Calculated properties

| Compound | Space group | System | Method | Remark | Volume [A^3/atom] | experiment |
|---|---|---|---|---|---|---|
| VO3 | R-3m | - | PET-OMat-S (machine-learned potential) | - | 13 | - |
| Ti-Mo-Al compound Ti₃MoAl₂ | P3̄m1 | - | r²SCAN | - | 16 | - |
| chromium indium boride Cr₂InB₂ | Cmmm | - | PET-OMat-S (machine-learned potential) | - | 11 | - |
| WGe2 | P6222 | - | r²SCAN | - | 15 | - |
| AlB2-type lutetium diboride | - | - | HISS | - | 11 | volume = 11.26 Å³/atom (diffraction) |
| GeMg₂Se₆Si | R3 | - | vdW-DF-cx | - | 23 | - |
| scandium aluminum nitride Sc₄AlN₅ | I4/m | - | r2SCAN+rVV10 | - | 11 | - |
| copper indium antimonide CuInSb | P4/nmm | - | OFR2 | - | 22 | - |
| Zr-Au-Zn compound ZrAuZn₄ | P6/mmm | +1.6% (112̄0) biaxial strain | HSE | - | 17 | - |
| In₂SSe₂ | Cm | - | HSE06+D3(BJ) | - | 25 | - |
| Ru-Ni-Al compound Ru₂NiAl₂ | I4mm | - | BEEF-vdW | - | 13 | - |
| lead copper oxide PbCu₂O₃ | Cmmm | - | DFT-LDA | - | 13 | - |
| Nb-Pt-Zn compound Nb₂Pt₃Zn | P4/mmm | - | SevenNet-0 (machine-learned potential) | - | 16 | - |
| Ba-Ca-Au-Ag compound BaCaAu₂Ag₂ | P3̄m1 | - | r2SCAN+SOC | - | 26 | - |
| lutetium titanium niobium germanide Lu₂TiNbGe₂ | P4̄m2 | - | HSE | - | 20 | - |
| AlNPTl | Pmc2₁ | - | GGA-PBEsol | - | 18 | - |
| beryllium zinc telluride BeZn₃Te₄ | R3m | - | r2SCAN+rVV10 | - | 27 | - |
| Cu-Ni compound Cu₄Ni | C2/m | - | GGA-PBEsol | doubtful: it relaxed to a cell whose proportions differ from the given one's by over 8% | 11 | - |
| Ba-Mg-Pd-Zn compound BaMgPd₂Zn | I4̄m2 | - | r2SCAN+SOC | - | 22 | - |
| lithium beryllium phosphide LiBeP | F4̄3m | - | r²SCAN | - | 13 | LiBeP (P4/nmm): volume = 13.15 Å³/atom (diffraction) |
| platinum telluride PtTe | R3̄m | -1.6% (0001) biaxial strain | rVV10 | - | 24 | unstrained PtTe (R-3m): volume = 22.65 Å³/atom (diffraction) |
| CaAl4 | I4/mmm | - | HSE | - | 21 | - |
| TaIrPtAl | R3m | - | MACE-MPA-0 (machine-learned potential) | doubtful: it relaxed to a cell whose proportions differ from the given one's by over 8% | 16 | - |
| calcium magnesium nitride Ca₂MgN₂ | C2/m | +0.5% (001) biaxial strain | HSE | - | 18 | - |
| Nb-Ni compound NbNi₃ | Pm3̄n | - | rev-vdW-DF2 | - | 12 | NbNi3 (Pmmn): volume = 12.32 Å³/atom (diffraction) |
| lead tin sulfide PbSn₃S₄ | Cmmm | - | HISS+SOC | - | 25 | - |
| magnesium gallium sulfide Mg₂Ga₂S₅ | P3̄m1 | - | DFT-LDA | - | 19 | - |
| Cu2MnSiSe4 | I-42m | +1.6% biaxial strain in the (001) plane | r2SCAN+rVV10 | - | 22 | - |
| orthorhombic cesium lead tribromide | Pnma | - | MACE-MPA-0 (machine-learned potential) | - | 41 | volume = 39.83 Å³/atom (diffraction) |
| palladium platinum nickel telluride PdPtNi₂Te₈ | C2/m | - | r2SCAN+D3(BJ) | - | 24 | - |
| Pt-Pd-Cd compound PtPd₂Cd | P4/mmm | - | GGA-PBEsol | - | 16 | - |
| calcium tin oxide (CaSnO₃) | R3̄ | +1% (0001) biaxial strain | r²SCAN | - | 14 | unstrained CaSnO3 (R-3): volume = 13.29 Å³/atom (diffraction) |